Computed values

## diamond cubic Si [Fd-3m]
PW91 results
volume per atom: 20.4 Å³/atom
experiment: volume 20.02 Å³/atom (298 K, diffraction)

## PdCuPtSn [F-43m, #216]
SevenNet-l3i5 (machine-learned potential) results
volume per atom: 16.0 Å³/atom

## PtFeNi$_6$ [Fm-3m, #225]
PET-OMat-S (machine-learned potential) results
volume per atom: 11.6 Å³/atom

## gamma-CuI [F-43m, #216]
MACE-MPA-0 (machine-learned potential) results
volume per atom: 28.2 Å³/atom
experiment: volume 29.08 Å³/atom (diffraction)

## ordered Mg$_{0.5}$Zn$_{0.5}$O [R-3m, #166]
DFT-LDA results
volume per atom: 9.2 Å³/atom

## antiperovskite Li$_3$OBr
GGA-PBEsol results
volume per atom: 12.2 Å³/atom
experiment: volume 13.35 Å³/atom (diffraction)

## In$_2$PI [P-6m2, #187], at 4 GPa
DFT-LDA results
volume per atom: 28.6 Å³/atom

## MnCuPd$_2$ [Pmmm, #47]
PET-OMat-S (machine-learned potential) results
remark: not the ground state
volume per atom: 14.3 Å³/atom

## BN [Fm-3m, #225]
r²SCAN+rVV10 results
volume per atom: 5.3 Å³/atom
experiment: BN (F-43m): volume 5.91 Å³/atom (diffraction)

## double perovskite Ba$_2$ZnMoO$_6$
SevenNet-0 (machine-learned potential) results
volume per atom: 13.9 Å³/atom

## GeSi2C2Sn [Cm]
r²SCAN results
volume per atom: 15.2 Å³/atom

## BaTiO3 [Amm2], -4.5% biaxial strain in the (010) plane
GGA-PBE results
volume per atom: 12.6 Å³/atom
experiment: unstrained BaTiO3 (Amm2): volume 12.87 Å³/atom (diffraction)